Simulation summary

r²SCAN+rVV10 gives the (100) face of CoCu4Al5 (C2/m) (5.0 Å slab) a near-Fermi-level density of states (DOS, window half-width ≈ 0.2 eV) of 0.504 states/eV per atom.
BEEF-vdW predicts that a (11-20) film of Ca2AgAuAs2 (about 9 Å thick) has a calculated direct band gap of 0.368 eV.
r²SCAN+rVV10+SOC gives Ta3Al (Cmcm) (remark: doubtful: it includes the strain energy of another functional's geometry) a formation enthalpy of -0.2 eV/atom. In the lab, Ta3Al (phase not stated) shows a formation enthalpy of -37.2 kJ/mol (298 K, Knudsen effusion mass spectrometry).
r²SCAN predicts that Mg2GeO4 (I41/amd) has a unit-cell edge length a of 5.829 Å and a c-axis length of 8.240 Å.
r²SCAN-L predicts that the neutral point defect V_As (site 6 of 6) in Ga7As6Sb (Cm) (42-atom supercell, elemental reference states) (remark: doubtful: it includes the strain energy of another functional's geometry) has an E_form of 3.3 eV.
GGA-PBEsol gives the (11-20) face of In4AlP4Sb (Cm) (8.4 Å slab) a CBM depth below vacuum of 4.0 eV.
PET-MAD-S 1.6 (machine-learned potential) predicts that the neutral point defect V_Sn in Au2In6Sn (P-3m1) (36-atom supercell, elemental reference states) has an E_form of 0.4 eV.
GW (G0W0 from r²SCAN) gives the point defect In_Hg (4-fold site) in Hg2TeBr3 (P2_1/c) (6.25% In doping) a calculated widest gap in the density of states around EF of 1.647 eV and a calculated HOMO-LUMO gap of 1.068 eV. In experiments on undoped Hg2TeBr3 (P21/c), the band gap is 2.03 eV (optical absorption edge).
MVS predicts that the (001) surface of CsAlSe2 (C2/c) (16.6 Å film) has a CBM depth below vacuum of 1.8 eV.
PBEsol+DMFT predicts that Ba2TaNbO6 (Fm-3m) has a largest paramagnetic-state d-shell local moment at long times of 0.379 μ_B, a maximum short-time (τ = 0) d-shell moment of 1.584 μ_B and a ratio of the quasiparticle effective mass to the band mass of 1.291.
MS-B86bl predicts that Nb2VSi2 (P4/mbm) has a near-Fermi-level density of states (DOS, window half-width ≈ 0.4 eV) of 0.625 states/eV per atom.
GGA-PBEsol predicts that the point defect Cd_Ti in TiRuO3 (P2_1/m) (on 1 of 8 sublattice sites) has a net μ_spin per cell of 2 μ_B and a largest single-site spin moment (m_max) of 0.791 μ_B.
PET-OMAD-S (machine-learned potential) gives the (001) face of WInO4 (P2_1/c) (10.6 Å slab) a surface energy σ of 0.6 J m⁻².
SevenNet-0 (machine-learned potential) gives Ni2SnSb (Pmmn) (remark: without LO-TO splitting) a top zone-centre optical mode of 215 1/cm.
BEEF-vdW gives S substituting for I in BaH4O2I2 (C2/c) (1 in 8) (remark: doubtful: it includes the strain energy of another functional's geometry) an energy of substitution of 2.2 eV.
GAM gives Al5P2AsSb2 (R3m) a hole effective mass (harmonic mean over directions) of 0.278 m₀.
GGA-PBEsol predicts that TiPt2Cu (I4/mmm) has a K0 of 232 GPa.
SOGGA predicts that Mg2HgZnS4 (I-42m) has a formation enthalpy of -0.9 eV/atom.
BLYP gives the (101) face of CaLa4Zn5 (P4/mmm) (10.8 Å slab) (remark: doubtful) a near-Fermi-level density of states (DOS, window half-width ≈ 0.2 eV) of 1.011 states/eV per atom.
GGA-PBEsol gives the neutral point defect Ga_B in Ga4BAs5 (R3m) (70-atom supercell) a calculated HOMO-LUMO gap of 0.099 eV.
GGA-PBEsol predicts that matlockite-type EuOCl has a unit-cell edge length a of 3.917 Å and a c-axis length of 6.709 Å. Experiment gives it a = 3.965 Å (PbFCl type).
PBEsol+SOC gives UHg2 (P6/mmm) a near-Fermi-level density of states (DOS, window half-width ≈ 0.2 eV) of 1.594 states/eV per atom, a largest single-site spin moment (m_max) of 2.657 μ_B and a maximum on-site orbital magnetic moment (absolute value) of 1.746 μ_B.
r²SCAN+rVV10 predicts that Co substituting for V in VRh (P4/mmm) (1 in 16) has a spin polarization ratio near the Fermi energy of 2.59 % and a largest single-site spin moment (m_max) of 1.649 μ_B.
r²SCAN+D3(BJ)-ATM gives the point defect S_C in cubic TiC (on 1 of 27 sublattice sites) a near-Fermi-level density of states (DOS, window half-width ≈ 0.4 eV) of 0.170 states/eV per atom.
GGA-PBEsol gives the (11-20) face of PdNi7 (R-3m) (5.0 Å slab) a workfunction of 4.6 eV.
r²SCAN predicts that the neutral point defect Pt_Sn in Pt4Sn (C2/c) (30-atom supercell) has an average outward breathing displacement of the defect's nearest neighbours of -0.018 Å and a largest displacement magnitude among host-lattice atoms of 0.063 Å.
GGA-PBEsol predicts that a vanadium-for-titanium substitution in Zr2TiGeO8 (C222) (on 1 of 4 sublattice sites) has a net μ_spin per cell of 1 μ_B and a largest single-site spin moment (m_max) of 0.763 μ_B.
HSE06 gives Sn substituting for Bi (8-fold site) in BaCaZnBi2 (Cmc21) (1 in 12) an energy of substitution of 1.0 eV.
vdW-DF-C09 gives the (110) face of BaMgGe (P2_13) (15.3 Å slab) a calculated energy band gap of 0.3 eV.
SCAN+rVV10 predicts that Hf2TaTe6 (C2/m) (remark: doubtful: it includes the strain energy of another functional's geometry) has a formation enthalpy of -0.6 eV/atom.
GGA-PBEsol gives the point defect Fe_Co (next to 8 Co and 4 Nb) in TaNbCo5Ni (P4/mmm) (on 1 of 20 sublattice sites) a near-Fermi-level density of states (DOS, window half-width ≈ 0.4 eV) of 0.956 states/eV per atom, a spin polarization ratio near the Fermi energy of -7.37 %, a net μ_spin per cell of 2.933 μ_B and a largest single-site spin moment (m_max) of 1.271 μ_B.
r²SCAN predicts that Al3InAsSb3 (Cm) has a mean nearest-neighbour (NN) distance of indium for a coordination number of 4 of 2.774 Å and a mean nearest-neighbour (NN) distance of aluminum for a coordination number of 4 of 2.628 Å.